DFT results

crystal	symmetry	system	theory	remark	result
LuFe6Sn6	P6/mmm	-	DFT-r2SCAN	-	density 9.01 g/cm3; formation energy with respect to competing phases 59 meV/atom; E_coh 4.05 eV/atom; DOS(EF) 0.42 per eV per atom
Ga5Sc3O12	P-1	-	the study of doping limits (r2SCAN, against HSE06's band edges)	-	p-type dopability limit above the valence band edge 1.02 eV; depth of the n-type pinning level below the bottom of the conduction band 0.04 eV
Sn2Zn2Sb3P	C2	-	G0W0 with spin-orbit coupling	-	theoretical band gap Eg 0.34 eV
Al4Au4La3	Immm	-	DFT-r2SCAN	-	density 9.09 g/cm3; formation energy with respect to competing phases 26 meV/atom; E_coh 4.42 eV/atom; DOS(EF) 0.66 per eV per atom
Zr8N5	C2/m	-	DFT-r2SCAN	-	B0 193 GPa
V6SiSb	Pm-3	-	DFT-r2SCAN	-	net spin moment 0.00 Bohr magnetons per atom
CrNdSrO4	I4mm	-	DFT-HSE06	4f moments left out	largest local moment 2.34 μB; μ0M 0.00 T; energetic preference for ferromagnetism over the lowest-lying alternative ordering -78 meV per magnetic atom
(211) Ga6Ir7Sc4 surface	Im-3m	-	r2SCAN+rVV10	-	γ_surf 1.99 J/m2
Ag2NiGeO4	P2/m	-	r2SCAN+U	-	density 7.19 g/cm3; formation energy with respect to competing phases -37 meV/atom
NaH	Fm-3m	(100) surface	DFT-r2SCAN	-	γ_surf 0.25 J/m2
UNa2GeO6	P42/m	-	DFT-HSE06	-	theoretical Eg (direct) 4.58 eV; theoretical SOC-corrected band gap 4.28 eV; density 5.33 g/cm3; formation energy with respect to competing phases -19 meV/atom
In3Tm5	P63/mcm	-	DFT-r2SCAN	-	ΔHf -0.50 eV/atom
Bi2CaS2F4	I4/mmm	-	a hybrid's calculation of manganese's light (HSE06 ΔSCF on r2SCAN+U's structure, scaled to measurement)	-	Mn²⁺ photoluminescence (PL) energy 2.375 eV
BiSe2	C2/m	-	rev-vdW-DF2	-	density 7.31 g/cm3; formation energy with respect to competing phases 25 meV/atom
CaAl2O4 (monocalcium aluminate)	P21	-	DFT-HSE06	-	theoretical Eg (direct) 6.12 eV
Ir7ScBi8O32	P1	-	r2SCANh	the magnetic order is undecided	largest local moment 0.81 μB; μ0M 0.04 T